First-principles data

Mn2 O5 Sr2 (P4/mmm, no. 123), relaxed from Cmmm / LDA (remark: not the ground state; doubtful: it includes the strain energy of another functional's geometry) / heat of formation -2.72 eV per atom
ordered Sn0.25Si0.75O2 (P3, no. 143) / revPBE (remark: doubtful) / mh* (harmonic average over directions) 2.451 m₀
elpasolite Cs2NaLuCl6 / PBE / lowest zone-center optical phonon frequency (negative if imaginary) 20.97 cm⁻¹ / relative permittivity εr (electronic contribution, averaged over directions) 2.712 / static refractive index n(0) averaged over directions 1.647 / optical birefringence (extraordinary minus ordinary) 0.000
V2O5 (vanadium(V) oxide), sheet, biaxial in-plane strain ε = +1.5% / PBE / E_strained − E_unstrained 3.040 meV/atom / average in-plane stress σ2D (+ tensile, − compressive) 2.074 N/m
C (R-3) / PBE0 / calculated Eg 5.49 eV; vs expt.: C (phase not stated): band gap 5.5 eV (indirect)
O6 Ru1 Sr2 Ti1 (I4/m, no. 87) / PBE / mean density of states in a window of roughly ±0.2 eV centred on EF 0.247 states/eV per atom / spin polarization ratio near the Fermi energy -80.97 % / largest on-site spin moment 1.372 μ_B
WMo3S8 (Pm) / PBE+D3(BJ) / volume 17.5 Å^3/atom
F6 K2 Na1 Sc1 (P4/mmm, no. 123), +0.8% (110) biaxial strain / PBE / lattice parameter a 6.145 angstrom / unit-cell parameter c 4.313 angstrom / calculated density 2.653 g/cc / mean distance to the closest neighbouring atom 2.254 angstrom / shortest Sc nearest-neighbour distance 1.988 angstrom / distance from scandium to the furthest atom in its first coordination sphere 2.156 angstrom
LaC2 (lanthanum dicarbide) (I4/mmm, no. 139), in the YC2 lattice / PET-OMAD-S (machine-learned potential) / lowest zone-center optical phonon frequency (negative if imaginary) 282.5 cm⁻¹
fluorite-type Al2Cu / PET-OMat-S (machine-learned potential) / lowest zone-center optical phonon frequency (negative if imaginary) 255.8 cm⁻¹
wurtzite gallium phosphide, +1% [1-100] uniaxial strain / HSE06@PBE / calculated direct band gap 2.045 eV; vs expt.: GaP (P63mc): band gap 2.19 eV (nanostructure, film, 10 K, photoluminescence excitation)
ThGeO4 (thorium germanate) (I4_1/a, no. 88) / PBEsol / lowest zone-center optical phonon frequency (negative if imaginary) 111.2 cm⁻¹ / relative permittivity εr (electronic contribution, averaged over directions) 4.501 / static refractive index n(0) averaged over directions 2.122 / optical birefringence (extraordinary minus ordinary) 0.004; vs expt.: ThGeO4 (I41/amd): refractive index 1.954 (at 589 nm, along c, polarizing microscope)